With HSE, we obtain for CuAl5O9 [P-3] a theoretical minimum direct band gap of 2.91 eV. With r²SCAN, against HSE06's band edges, we obtain for Tl on Pb's site in Pb5Zr2Ti3O15 [Pmm2] a donor ionisation energy (E_C − E_D) of 2.76 eV, a deepest defect transition level, from the nearer of the VBM and CBM of 0.59 eV, an acceptor level above the VBM of 0.59 eV and a classical barrier for nonradiative carrier capture of 0.94 eV. Calculations on BaSc2IrGe [P4/nmm, tetragonal] with r²SCAN yield a shear modulus μ of 18 GPa and a modulus of elasticity of 41 GPa. With GGA-PBEsol, we obtain for the (001) surface of SrIrSi4 [Pmma] a γ_surf of 0.82 J m-2. Calculations on Cu3ZnGa2Si5AsP12 [P1, triclinic] with r²SCAN yield a net magnetic moment μ of 0.00 Bohr magnetons per atom. Calculations on orthorhombic MnP (210) (slab: large) with r²SCAN yield a C adsorption energy (r2SCAN) of 2.49 eV, an O adsorption energy (r2SCAN) of -0.06 eV and a carbon adsorption energy minus oxygen adsorption energy with the r2SCAN meta-GGA functional of 2.55 eV. With r²SCAN+rVV10, we obtain for the (10-14) surface of AgAu3Bi2 [R-3m] a γ_surf of 0.94 J m-2. With r²SCAN+rVV10, we obtain for 2H-NbSe2 [P6_3/mmc, hexagonal] (no spin) an atomic volume of 21.9 Å³ per atom. When NbSe2 (P63/mmc) is measured, the volume is 21.44 Å³/atom (diffraction). With GGA-PBEsol, we obtain for Al23O7 [P3m1, trigonal] a ρ_calc of 3.02 g cm⁻³, an energy relative to competing phases of 80 meV atom⁻¹ and a density of states at the Fermi energy of 0.25 per eV per atom. Calculations on ordered Mg0.25Cd0.75Te [Pmn2_1, orthorhombic] with r²SCAN yield a theoretical band gap of 1.67 eV. Calculations on Ba2RuO3 [Immm, orthorhombic] with r²SCAN yield a net magnetic moment μ of 0.00 Bohr magnetons per atom. With r²SCAN, we obtain for the (311) surface of Ga8SbAs7 [F-43m] a γ_surf of 0.80 J m-2.